Computed values

Cs2ScInI4Br2 (P-1)
functional: SevenNet-l3i5 (machine-learned potential)
average volume per atom: 45.1 A^3/atom

Mg6Bi2N (Fm-3m)
functional: r2SCAN
average volume per atom: 20.5 A^3/atom

Cu3VS3Se (R3m)
functional: r2SCAN+SOC
average volume per atom: 20.0 A^3/atom

TaN (I41md), +2.4% biaxial strain in the (001) plane
functional: PBEsol
average volume per atom: 11.0 A^3/atom
observed: unstrained TaN (P6/mmm): volume = 11.28 Å³/atom (diffraction)